Calculated properties

orthorhombic-I ZrO2 by HSE06@PBE → calculated band gap 5.58 eV; vs expt.: ZrO2 (phase not stated): band gap = 5.8 eV
B11 TiCu, +0.75% (001) biaxial strain by EAM (force field) → volume 14.9 Å³/atom; vs expt.: unstrained TiCu (P4/nmm): volume = 14.22 Å³/atom (diffraction)
InGa3Al2N6 (space group #156) by DFT (PBE) → volume 12.1 Å³/atom
Ga2NAs (space group #156), keeping the Ga2NP lattice by DFT (PBE) → density of states within about 0.2 eV of the Fermi level 0.096 states/eV per atom
CuAlTe2 (space group #156), -1% (0001) biaxial strain by DFT (PBEsol) → strain normal to the (0001) plane 0.589 %
Nd2O2S (space group #164) by DFT (PBEsol) (remark: doubtful: the run may have ended in a false, metastable or unconverged electronic or spin state) → energy of formation -3.09 eV/atom; vs expt.: formation enthalpy = -1734 kJ/mol (powder, average of compiled experimental values)
BaTiO3 (space group #221), keeping the SrTiO3 lattice by vdW-DF-cx → calculated band gap 1.88 eV; vs expt.: unstrained BaTiO3 (Pm-3m): band gap = 3.41 eV (thermal gap from high-temperature equilibrium conductivity (above 600 C), conductivity minimum vs PO2)
cubic BaMoO3, at 20 GPa by WC (remark: without LO-TO splitting) → top optical phonon 708 cm-1
NiAs-type NiBi (space group #194), +2% uniaxial deformation along [0001] by DFT-LDA → lowest optical phonon at the zone centre (negative if imaginary) 97.61 cm⁻¹
ZrSSe, sheet, -1.6% biaxial strain in its plane by PET-MAD-S 1.6+D3(BJ) (machine-learned potential) → energy relative to the unstrained cell 5.828 meV/atom, mean in-plane stress, positive in tension -1.482 N/m
Zn2HfGeO6 (space group R3), at 4 GPa by DFT (PBEsol) → calculated band gap 3.14 eV
PbSi5C6 (space group #157) by RPBE (remark: doubtful) → mean electron mass 0.80 m_e